Calculations on Mn2SbCl [P4mm] with rev-vdW-DF2 yield a largest local spin magnetic moment μ_spin of 3.432 Bohr magnetons. With PBEsol, we obtain for RbLiS2 [P3m1] (remark: without LO-TO splitting) a highest-frequency Γ mode without LO–TO splitting of 472 cm^-1. Calculations on SbAs [#160] with WC yield a density of electronic states g(E) within roughly 0.2 eV on either side of the Fermi level of 0.093 states/eV per atom. Calculations on Fe₉PtPd₂ [#123] ((001)-plane biaxial strain: +0.5%) with EAM (force field) yield a mean atomic volume of 12.4 Å³ per atom. Calculations on a freestanding sheet of ordered W₀.₅Mo₀.₅S₂ (uniaxially strained by +1% along a shortest lattice vector) with PBEsol yield an ionization energy of 5.84 eV. Calculations on Cr₆B₂Sn₅ [#38] with PBE yield a mean atomic volume of 16.2 Å³ per atom. Calculations on AgSrLaTeO6 [F-43m] with PBE (remark: without LO-TO splitting) yield a highest-frequency Γ mode without LO–TO splitting of 641 cm^-1. Calculations on Si2CGe [P3m1] (+0.5% biaxial strain in the (0001) plane) with LDA yield a density of electronic states g(E) within roughly 0.4 eV on either side of the Fermi level of 0.225 states/eV per atom. Calculations on ordered W₀.₂₅Mo₀.₇₅S₂ [#187] with GFN1-xTB (tight binding) (remark: doubtful: it relaxed to a cell whose proportions differ from the given one's by over 8%; without LO-TO splitting) yield a highest-frequency Γ mode without LO–TO splitting of 443 cm^-1. Calculations on LiNiGaCl₆ [#163] with MACE-MPA-0 (machine-learned potential) (remark: not the ground state; without LO-TO splitting) yield a highest-frequency Γ mode without LO–TO splitting of 293 cm^-1. In the lab, MoN (P63mc) shows a volume of 10.01 Å³/atom (diffraction). Calculations on MoN [#194] with PBE yield a mean atomic volume of 10.1 Å³ per atom. Calculations on TiPtNi₂Si₄ [#6] (uniaxial strain ε = +1.5% along [001]) with LDA yield a theoretical bandgap energy of 0.00 eV. With PBE+D3(BJ), we obtain for ordered MoS₀.₂₅Se₁.₇₅ [#8] (at 4 GPa) (remark: doubtful) an electron effective mass of 0.46 mₑ. Calculations on ordered Ge₀.₂₅Si₀.₇₅ [#156] ((0001)-plane biaxial strain: +1.5%) with r2SCAN yield a directional harmonic mean hole mass ⟨1/mh*⟩⁻¹ of 0.203 mₑ, a strain energy of 6.424 meV per atom and a half-trace of the in-plane stress tensor (compression negative) of 3.296 GPa. With revPBE, we obtain for AlNi₂Cu₂ [#166] an enthalpy of formation of -0.13 eV per atom. With PBEsol, we obtain for Co₂Cu₃ [#166] ((0001)-plane biaxial strain: +1.5%) an out-of-plane strain ε⊥ for the (0001) orientation of -0.942 %. With PBEsol, we obtain for In₂NP [#156] (uniaxial strain ε = -0.8% along [1-100]) a ⟨ε⊥⟩ of 0.261 %. With PBE, we obtain for Fe6CoPt [P4/mmm] (-3.6% uniaxial strain along [110]) a density of electronic states g(E) within roughly 0.2 eV on either side of the Fermi level of 0.638 states/eV per atom, a spin polarization around the Fermi energy of -46.54 %, a largest local spin magnetic moment μ_spin of 2.732 Bohr magnetons, a strain energy of 7.606 meV per atom and a uniaxial stress (+ tensile, − compressive) of -5.518 GPa. With PBEsol, we obtain for ordered TiGe₀.₅Si₁.₅ [#21] (uniaxial strain ε = +0.75% along [001]) (remark: doubtful: the average over energy may be far from the value at the Fermi level itself, and can even change the other way) a density of electronic states g(E) within roughly 0.4 eV on either side of the Fermi level of 0.363 states/eV per atom. In the lab, MnI2 (CdI2 type, P-3m1) shows a density of 5.01 g/cm³ (from X-ray lattice parameters, X-ray diffraction). Calculations on MnI₂ [#12] with rev-vdW-DF2 yield a mass per unit volume of 5.234 g/cm^3, a nearest-neighbor distance averaged over all atoms of 2.876 Å, a cell parameter a of 7.114 Å, a lattice constant b of 4.083 Å, a unit-cell parameter c of 6.745 Å and a cell angle beta (conventional cell) of 90.19 degrees. Calculations on ordered Cd₀.₅Zn₀.₅In₂O₄ [#216] ((110)-plane biaxial strain: +1%) with PBE yield a theoretical bandgap energy of 1.08 eV. Calculations on ordered Hf₀.₅Zr₀.₅S₂ [#164] ((0001)-plane biaxial strain: +1.5%) with PBE+D3(BJ) yield an out-of-plane strain ε⊥ for the (0001) orientation of -0.614 %. Calculations on InB₂P₃ [#44] with MACE-MPA-0 (machine-learned potential) yield a lowest zone-center optical phonon frequency (negative if imaginary) of 96.94 cm^-1. With SevenNet-l3i5 (machine-learned potential), we obtain for ordered Ta₀.₅Nb₀.₅C [#51] (at the lattice parameters of TaNbN₂) a shear modulus (VRH average) of 167.5 GPa, an E_VRH of 433.1 GPa, a ν (Hill average) of 0.293, a longitudinal wave speed cL in a polycrystal of 7.093 km/s, a transverse acoustic velocity vT in polycrystalline form of 3.837 km/s and a Debye temperature derived from elastic moduli of 575.5 K.